[DFT (PBEsol)] rock-salt titanium(IV) carbide (space group Fm-3m), at a pressure of 2.5 GPa (remark: without LO-TO splitting): highest-frequency Γ mode without LO–TO splitting = 550 cm-1
[DFT (PBEsol)] Zn5Pt5Li2 (space group Cmm2): mean atomic volume = 16.4 A^3/atom
[DFT (PBE)] MoTaGeSi3 (space group Amm2): E_form = -0.36 eV atom⁻¹
[rev-vdW-DF2] Sc2Ge2Te5 (space group P-3m1): calculated smallest valence-to-conduction band gap at the same k-point = 0.799 eV
[PBE+D3] Bi4Se3Te3 (space group Pm), +0.5% biaxial strain parallel to (001): calculated smallest valence-to-conduction band gap at the same k-point = 0.623 eV
[DFT (PBEsol)] Nb4AsP3 (space group Pmm2), +0.75% axial strain in the [010] direction: distance from phosphorus to the furthest atom in its first coordination sphere = 2.541 angstrom, strain averaged over the two transverse directions = -0.250 %
[r2SCAN meta-GGA] Na4MoWO8 (space group F-43m), +2.4% uniaxial strain along [110]: ρ_calc = 4.400 g/cm³, nearest-neighbor distance averaged over all atoms = 1.950 angstrom, shortest center-to-vertex distance in the Mo coordination polyhedron = 1.778 angstrom, distance from molybdenum to the furthest atom in its first coordination sphere = 1.778 angstrom, strain averaged over the two transverse directions = -0.630 %
[GW (G0W0 from PBE)] WZ gallium monoarsenide: calculated smallest valence-to-conduction band gap at the same k-point = 1.375 eV [expt.: GaAs (zincblende, F-43m): band gap 1.43 eV]
[DFT (PBEsol)] ZnCdSSe (space group Pmm2), (100) plane strained biaxially by +2.25%, remaining dimensions unchanged: strain energy E_s = 9.721 meV atom⁻¹, average in-plane normal stress (+ tensile, − compressive) = 3.045 GPa
[GFN1-xTB (tight binding)] CuPt-ordered GaInP2, +1% biaxial strain parallel to (0001) (remark: without LO-TO splitting): highest-frequency Γ mode without LO–TO splitting = 338 cm-1 [expt.: unstrained GaInP2 (alloy, F-43m): highest zone-centre phonon 372 cm⁻¹ (infrared transmission)]
[DFT-LDA] Ta2NbN3 (space group R32), +1.6% biaxial strain in the (10-10) plane, other dimensions held: min. optical phonon freq. at Γ (imag. as negative) = 212.5 cm-1
[HSE06 hybrid DFT] Ge3SiO8 (space group Immm) (remark: doubtful: it includes the strain energy of another functional's geometry): relative energy vs. Cmmm ordering = 3.938 meV atom⁻¹
[MACE-MPA-0 (machine-learned potential)] Hf2CoRu3Si4 (space group C222): mean atomic volume = 15.2 A^3/atom
[DFT (PBE)] SnAg2Au (space group Pmm2), +1.6% biaxial strain parallel to (010): N(E) within ~0.2 eV of E_F = 0.297 states/eV per atom
[rev-vdW-DF2] SnGe3S2Se2 (space group Pm), uniaxial ε_[010] = +2.4%, ε_⊥ = 0: calculated band-gap energy = 0.96 eV
[HSE06@PBE] IrPS (space group Pmn21): calculated band-gap energy = 1.98 eV
[DFT (PBEsol)] HfSc2GeO7 (space group Cmc21) (remark: doubtful: it includes the strain energy of another functional's geometry): E_form = -2.88 eV atom⁻¹
[r2SCAN meta-GGA] NbSSe (space group R3m): calculated band-gap energy = 0.00 eV
[rigid-ion Morse (force field)] GeSiO4 (space group I-4m2): mean atomic volume = 9.6 A^3/atom
[DFT (PBEsol)] HfTiC (space group R3m), +1% biaxial strain in the (10-10) plane: mean atomic volume = 14.6 A^3/atom
[r2SCAN meta-GGA] AlLa6Sb (space group P4/mmm): mean atomic volume = 31.2 A^3/atom
[DFT (PBEsol)] Zn4S3Se (space group P3m1), -2% uniaxial strain along [11-20]: lattice parameter a = 3.839 angstrom, lattice parameter c = 12.62 angstrom, ρ_calc = 4.569 g/cm³, nearest-neighbor distance averaged over all atoms = 2.328 angstrom, shortest center-to-vertex distance in the Zn coordination polyhedron = 2.308 angstrom, distance from zinc to the furthest atom in its first coordination sphere = 2.440 angstrom
[DFT (PBEsol)] B2 CoFe (space group Pm-3m), -2.4% biaxial strain in the (001) plane (remark: doubtful): strain energy E_s = 10.32 meV atom⁻¹
[DFT (PBE)] CrAl2B6 (space group R-3m) (remark: doubtful): N(E) within ~0.2 eV of E_F = 0.081 states/eV per atom
[DFT (PBEsol)] fluorite-type lutetium dihydride (space group Fm-3m): lattice parameter a = 4.963 angstrom, ρ_calc = 9.617 g/cm³, nearest-neighbor distance averaged over all atoms = 2.149 angstrom [expt.: a = 5.032 Å (cubic fluorite, powder XRD), density 9.22 g/cm³ (fluorite)]
[PW91] AlPt (space group P4/mmm): N(E) within ~0.4 eV of E_F = 0.342 states/eV per atom
[HSE06 hybrid DFT] rock-salt sodium fluoride (space group Fm-3m): calculated band-gap energy = 8.50 eV [expt.: band gap 11.5 eV (approximate value)]
[DFT (PBE)] Ni4Pt3 (space group Cm), NM calculation (remark: doubtful): N(E) within ~0.4 eV of E_F = 1.889 states/eV per atom
[DFT (PBE)] FeB-type NiY (space group Pnma): distance from yttrium to the furthest atom in its first coordination sphere = 2.982 angstrom
[r2SCAN meta-GGA] Pd3P (space group I-4) (remark: doubtful: it includes the strain energy of another functional's geometry): E_form = -0.44 eV atom⁻¹
[DFT (PBEsol)] GaInPAs (space group Pmm2): lattice parameter a = 4.051 angstrom, cell length b = 4.078 angstrom, lattice parameter c = 5.801 angstrom, ρ_calc = 5.033 g/cm³, nearest-neighbor distance averaged over all atoms = 2.450 angstrom
[MACE-MPA-0 (machine-learned potential)] Co4AlTi (space group F-43m): compression modulus = 193 GPa